Computed values

* Ag2 Co3 Mo2 (R3m): r²SCAN mass density 9.720 g/cm3, average nearest-neighbour interatomic distance 2.664 Å, cell parameter a 2.692 Å, c-axis lattice parameter 47.71 Å, Mo-site bond length averaged over the 12 nearest neighbours 2.717 Å
* NbV4Co5 (P4/mmm): r²SCAN mass density 8.236 g/cm3, average nearest-neighbour interatomic distance 2.494 Å, cell parameter a 2.636 Å, c-axis lattice parameter 17.15 Å, Co-site bond length averaged over the 12 nearest neighbours 2.569 Å
* C1 In1 Nb1 Sc1 (P-3m1): r²SCAN mass density 6.450 g/cm3, average nearest-neighbour interatomic distance 2.442 Å, cell parameter a 3.263 Å, c-axis lattice parameter 14.78 Å, Sc-site bond length averaged over the 3 nearest neighbours 2.254 Å
* Co3 Cu1 Ni2 (Amm2): GGA-PBEsol mass density 9.384 g/cm3, average nearest-neighbour interatomic distance 2.442 Å, cell parameter a 4.013 Å, cell length b 2.462 Å, c-axis lattice parameter 12.81 Å, Cu-site bond length averaged over the 12 nearest neighbours 2.468 Å
* Ru1 Sb4 (C2221): HSE mass density 7.816 g/cm3, average nearest-neighbour interatomic distance 2.612 Å, cell parameter a 6.114 Å, cell length b 12.33 Å, c-axis lattice parameter 6.629 Å, Sb-site bond length averaged over the 4 nearest neighbours 2.787 Å
* LaAuAl (P-6m2): r²SCAN mass density 8.256 g/cm3, average nearest-neighbour interatomic distance 2.883 Å, cell parameter a 4.617 Å, c-axis lattice parameter 3.954 Å, Au-site bond length averaged over the 3 nearest neighbours 2.666 Å
* Na3 Nb1 O8 (I-42m): HSE mass density 3.156 g/cm3, average nearest-neighbour interatomic distance 1.733 Å, cell parameter a 6.156 Å, c-axis lattice parameter 8.050 Å, average distance from the Na site to its first coordination shell 2.739 Å
* Al3In3Se2S4 (P1): GGA-PBEsol mass density 4.673 g/cm3, average nearest-neighbour interatomic distance 2.541 Å, cell parameter a 6.155 Å, cell length b 6.164 Å, c-axis lattice parameter 7.957 Å, Al-site bond length averaged over the 6 nearest neighbours 2.467 Å
* SrAg2Ga3 (P6/mmm): r²SCAN mass density 7.048 g/cm3, average nearest-neighbour interatomic distance 2.828 Å, cell parameter a 5.605 Å, c-axis lattice parameter 4.438 Å, Ga-site bond length averaged over the 8 nearest neighbours 2.774 Å
* Cl4 Ta1 (C2/m): r2SCAN+rVV10 mass density 4.457 g/cm3, average nearest-neighbour interatomic distance 2.372 Å, cell parameter a 11.72 Å, cell length b 6.753 Å, c-axis lattice parameter 8.150 Å, angle β between the conventional lattice vectors a and c 131.8 degrees [measured: density 4.35 g/cm³ (monoclinic), a = 11.898, b = 6.775, c = 8.145 Å (diffraction cell quoted from ICSD 402406, on the paper's own axes)]
* O6 Pb2 Si1 Ti1 (P4/mmm): r²SCAN mass density 8.627 g/cm3, average nearest-neighbour interatomic distance 2.016 Å, cell parameter a 3.870 Å, c-axis lattice parameter 7.535 Å, Si-site bond length averaged over the 6 nearest neighbours 1.868 Å
* B4 In1 N2 Sb3 (R3m): r2SCAN+rVV10 mass density 6.013 g/cm3, average nearest-neighbour interatomic distance 1.980 Å, cell parameter a 3.222 Å, c-axis lattice parameter 50.82 Å, average distance from the Sb site to its first coordination shell 2.157 Å
* CdLa2MnO6 (R3), R3 order with 71% unlike pairs: HSE mass density 6.619 g/cm3, average nearest-neighbour interatomic distance 2.038 Å
* C1 N3 Nb4 Ru4 (Amm2): r²SCAN mass density 9.543 g/cm3, average nearest-neighbour interatomic distance 2.091 Å
* B1 Mo2 Sn1 (R3m): r²SCAN mass density 8.927 g/cm3, average nearest-neighbour interatomic distance 2.354 Å, cell parameter a 3.197 Å, c-axis lattice parameter 20.26 Å, B-site bond length averaged over the 6 nearest neighbours 2.188 Å
* Al6 Co1 Mo1 W1 (P2): r²SCAN mass density 6.394 g/cm3, average nearest-neighbour interatomic distance 2.553 Å, cell parameter a 4.758 Å, cell length b 6.616 Å, c-axis lattice parameter 4.764 Å, angle β between the conventional lattice vectors a and c 119.9 degrees